Q: What does PBE+D3(BJ) give for trigonal Pd3P2S8 (palladium thiophosphate) in P-3m1 (+3% uniaxial deformation along [1-100])?
A: The mean transverse strain is -0.750 %.

Q: What does DFT (LDA) give for orthorhombic-II hafnium dioxide (biaxially strained by +2% in the (010) plane)?
A: The energy relative to the unstrained cell is 12.33 meV/atom and the mean in-plane stress, positive in tension is 10.22 GPa.

When InSb (F-43m) is measured, the volume is 34.12 Å³/atom (diffraction).
Task: estimate the PET-OMat-S (machine-learned potential) result for hexagonal InSb (indium(III) antimonide) in P6_3/mmc.
Answer: volume 29.6 Å³/atom

Experiment gives unstrained CaF2 (fluorite, Fm-3m) a smallest direct gap of 11.7 eV (single crystal, Γ15-Γ1 interband transition, above exciton peak, reflection spectra).
Task: estimate the HSE06@PBE result for tetragonal CaF2 (calcium fluoride) in P4_2/mnm (biaxially strained by +2.4% in the (001) plane).
Answer: calculated smallest direct gap 8.868 eV

Task: estimate the WC result for MgSiO3 in R3c (+1.2% biaxial strain in the (0001) plane).
Answer: electron effective mass 0.41 m_e

Q: What does DFT (LDA) give for tetragonal CaSnHf2O6 in P4/mmm (at 2 gigapascals)?
A: The calculated smallest direct gap is 2.824 eV.

Task: estimate the DFT-PBEsol result for a freestanding sheet of SnSSe (+1.2% uniaxial strain along the shortest lattice vector).
Answer: electron effective mass 0.33 m_e

Q: What does DFT-PBEsol give for rhombohedral ZrVC2 in R-3m?
A: The calculated band gap is 0.00 eV.

Task: estimate the rigid-ion Morse (force field) result for monoclinic ordered Mg0.2Zn0.8O in C2/m (biaxially strained by -0.5% in the (001) plane).
Answer: energy relative to the unstrained cell 0.538 meV/atom and mean in-plane stress, positive in tension -1.892 GPa

Experiment gives NbO2 (I41/a) a volume of 11.68 Å³/atom (diffraction).
Task: estimate the DFT-r2SCAN result for rutile niobium dioxide.
Answer: volume 11.8 Å³/atom

Task: estimate the r2SCAN+rVV10 result for monoclinic ordered W0.25Mo0.75O3 in Pm (remark: doubtful: it includes the strain energy of another functional's geometry).
Answer: formation energy -2.10 eV/atom

Task: estimate the DFT (LDA) result for Ge2InSbTe5 in P3m1 (+1% uniaxial strain along [11-20], other dimensions held).
Answer: density of states within about 0.2 eV of the Fermi level 0.320 states/eV per atom

Task: estimate the DFT (LDA) result for cubic MgIn in Pm-3m.
Answer: calculated band gap 0.00 eV

Q: What does DFT-PBEsol give for trigonal MgCuZnO3 in P3m1?
A: The volume is 11.6 Å³/atom.

Task: estimate the DFT-PBEsol result for hexagonal Ta2W3CN4 in P-6m2.
Answer: volume 10.4 Å³/atom

Q: What does DFT-PBEsol give for Ti4TaC5 in I4/mmm?
A: The density of states within about 0.2 eV of the Fermi level is 0.218 states/eV per atom.

Task: estimate the DFT (LDA) result for trigonal VSnS2Se2 in P3m1 (biaxially strained by +2.25% in the (0001) plane).
Answer: calculated band gap 0.00 eV

Measurements on SiC (F-43m) find a smallest direct gap of 6.0 eV (cubic, 300 K).
Task: estimate the HSE06@PBE result for 3C-SiC in F-43m.
Answer: calculated smallest direct gap 5.746 eV

Task: estimate the DFT-PBE result for GaAl3P2Sb2 in P-4m2 (+3% biaxial strain in the (001) plane, other dimensions held).
Answer: electron effective mass 0.08 m_e

Q: What does MACE-MPA-0 (machine-learned potential) give for monoclinic Sc3GaAl2N6 in Cm?
A: The bulk modulus is 142 GPa.

Q: What does DFT-PBEsol give for hexagonal ordered InGa0.5Al0.5O3 in P-6m2 (+0.8% uniaxial deformation along [0001])?
A: The mean transverse strain is -0.239 %.

Task: estimate the PW91 result for trigonal Pd2AlSi2 in P-3m1.
Answer: volume 16.0 Å³/atom

Task: estimate the DFT-PBEsol result for orthorhombic Li3TaNb2O9 in Cmmm.
Answer: density 4.847 g/cm³, mean distance to the nearest neighbour 2.013 Å, lattice constant a 5.518 Å, lattice constant b 16.84 Å, lattice constant c 3.919 Å and mean distance from the Li site to its 12 nearest neighbours 2.763 Å

Q: What does DFT-PBE give for tetragonal Ta2NbCo9 in P4/mmm (+1.5% uniaxial deformation along [110])?
A: The density of states within about 0.4 eV of the Fermi level is 1.091 states/eV per atom, the energy relative to the unstrained cell is 2.925 meV/atom and the uniaxial stress, positive in tension is 5.216 GPa.

Q: What does DFT-PBE give for tetragonal MnFeCo3Pt3 in P4mm (keeping the MnFeCo3Ni3 lattice)?
A: The magnetic moment is 1.22 μB/atom.

Q: What does PET-MAD-S 1.6 (machine-learned potential) give for PtSn3P2 in P1 (-2.4% biaxial strain in the (001) plane, other dimensions held)?
A: The energy relative to the unstrained cell is 17.09 meV/atom and the mean in-plane stress, positive in tension is -5.206 GPa.

Task: estimate the DFT-PBE result for orthorhombic NiAuSn8 in C222 (biaxially strained by -1.2% in the (100) plane).
Answer: calculated band gap 0.00 eV

Task: estimate the SCAN result for monoclinic TiPt2NiSi4 in Pm (+2.25% uniaxial deformation along [010]).
Answer: density of states within about 0.2 eV of the Fermi level 0.505 states/eV per atom

In experiments on GaAl2N3 (alloy, P63mc), the refractive index is 2.176 (film, in the basal plane, prism coupling at 632.8 nm).
Task: estimate the DFT-PBEsol result for trigonal GaAl2N3 in P3m1 (+1% uniaxial deformation along [0001]).
Answer: lowest optical phonon at the zone centre (negative if imaginary) 144.2 cm⁻¹, mean electronic relative permittivity 5.005, long-wavelength refractive index (mean over directions) 2.237 and birefringence (extraordinary less ordinary index) 0.009

Task: estimate the PBE+D3(BJ) result for trigonal ordered InSe0.5S0.5 in P3m1.
Answer: calculated smallest direct gap 0.492 eV

Task: estimate the DFT-PBE result for cubic PbCaTiSnO6 in F-43m.
Answer: formation energy -2.22 eV/atom

Q: What does DFT-r2SCAN give for wurtzite boron arsenide in P6_3mc?
A: The lowest optical phonon at the zone centre (negative if imaginary) is 138.8 cm⁻¹.